r2SCAN gives Li2SnCSiO7 [P21/m] (remark: doubtful: it includes the strain energy of another functional's geometry) a formation enthalpy of -2.18 eV per atom.
r2SCAN gives TiFeLa2S6 [Fm-3m] a cell volume per atom of 19.6 Å³ per atom.
PBE0 predicts that ScInN2 [P-4m2] (+1% (001) biaxial strain, out-of-plane dimension fixed) has a calculated E_gap of 3.00 eV.
LAK gives tungsten mononitride (WN) [I4/mmm] (under biaxial strain of +1.2% in the (001) plane) an average DOS within approximately ±0.2 eV of the Fermi level of 0.444 states/eV per atom.
revPBE+D3(BJ) predicts that CdI2-type tin diselenide (remark: without LO-TO splitting) has a top zone-centre optical mode of 242 1/cm.
PBEsol predicts that AlGaAu [F-43m] has a ρ of 8.889 g/cm3, a mean nearest-neighbour distance of 2.612 Å, an a of 6.032 Å and an average distance from the Au site to its 8 nearest neighbors of 2.612 Å.
r2SCAN gives B3Sb2As [Imm2] a harmonic mean of the directional hole effective masses of 0.206 m_0.
PBEsol predicts that niobium carbide (NbC) [Fm-3m] (fixed HfC cell) has a mean nearest-neighbour distance of 2.305 Å and an average distance from the Nb site to its 6 nearest neighbors of 2.305 Å.
PBE predicts that Co2Ir [I4/mmm] has a net magnetic moment μ of 0.00 Bohr magnetons per atom.
HSE06@PBE predicts that Li2TaNbO6 [R3] (+2.25% biaxial strain in the (10-10) plane, other dimensions held) has a calculated E_gap of 6.02 eV.
PBE gives CoFe5Mn [Cm] (+1.5% (100) biaxial strain, out-of-plane dimension fixed) an average DOS within approximately ±0.2 eV of the Fermi level of 0.960 states/eV per atom, a spin polarisation of the electronic states near the Fermi level of 40.49 %, a maximum spin magnetic moment on a single atom of 2.494 μB, a total energy per atom referenced to zero strain of 7.107 meV per atom and an average in-plane normal stress (+ tensile, − compressive) of 6.177 GPa.
LDA predicts that Zr2Si4C3Ge3 [P3m1] has a cell volume per atom of 15.8 Å³ per atom.
MACE-MPA-0 (machine-learned potential) gives TaAlLa2O7 [Cmmm] (remark: without LO-TO splitting) a top zone-centre optical mode of 785 1/cm.
LDA predicts that magnesium hafnate (MgHfO3) [P4mm] (remark: doubtful) has a harmonic mean of the directional hole effective masses of 1.642 m_0.
PBEsol predicts that CuLa [Pm-3m] has an average DOS within approximately ±0.2 eV of the Fermi level of 1.046 states/eV per atom, an average Fermi velocity of 4.616 10⁵ m/s, a shear modulus (VRH average) of 18.38 GPa, a Young's modulus (Voigt–Reuss–Hill average) of 49.96 GPa, a C11 of 77.12 GPa and a C12 of 50.16 GPa.
Measurements on unstrained ZrCu (amorphous) find a density of 7.3 g/cm³ (metallic glass). Measurements on unstrained ZrCu (Pm-3m) find a = 3.262 Å (experimental value quoted from Pearson's handbook). PBE gives ZrCu [Pm-3m] (under biaxial strain of -1.5% in the (111) plane) an a of 3.255 Å, a ρ of 7.455 g/cm3, a mean nearest-neighbour distance of 2.800 Å, a shortest Zr nearest-neighbour distance of 2.800 Å, a longest center-to-vertex distance in the Zr coordination polyhedron of 2.877 Å and a relative change in the (111) interplanar spacing of 1.570 %.